Calculated properties

[Buckingham (force field)] titania in P3121: average volume per atom = 21 Å3/atom [measured: TiO2 (P42/mnm): volume = 10.40 Å³/atom (diffraction)]
[DFT (PBE)] Rb2PtS2 in Immm, biaxially strained by -3% in the (001) plane: average volume per atom = 26 Å3/atom [measured: unstrained Rb2PtS2 (Immm): volume = 26.33 Å³/atom (diffraction)]
[DFT (PBEsol)] InY2AlN4 in P3m1, biaxially strained by +0.5% in the (0001) plane: average volume per atom = 15 Å3/atom
[MACE-MPA-0 (machine-learned potential)] Mg2STe in P4/mmm, at 4 GPa: average volume per atom = 21 Å3/atom
[PET-OMat-S (machine-learned potential)] HfGeO4 in P-4m2: average volume per atom = 11 Å3/atom [measured: HfGeO4 (I41/a): volume = 10.34 Å³/atom (diffraction)]
[DFT (PBEsol)] BST 50/50 in R3m, biaxially strained by +0.75% in the (0001) plane: average volume per atom = 12 Å3/atom
[PET-OMat-S (machine-learned potential)] RuTiS4 in Cmmm, at 10 GPa: average volume per atom = 17 Å3/atom
[vdW-DF-cx] BaHgAsF in P4/nmm: average volume per atom = 22 Å3/atom
[DFT (PBEsol)] Zn2HgSeTe2 in P3m1: average volume per atom = 28 Å3/atom
[PET-OMat-S (machine-learned potential)] Pd5NiTe6 in P-3m1, -1.5% uniaxial strain along [0001]: average volume per atom = 21 Å3/atom
[rev-vdW-DF2] Sn2SiS4 in P21/c, uniaxially strained by +4.5% along [010]: average volume per atom = 25 Å3/atom
[DFT-LDA] marcasite-type OsAs2: average volume per atom = 17 Å3/atom [measured: volume = 16.82 Å³/atom (diffraction)]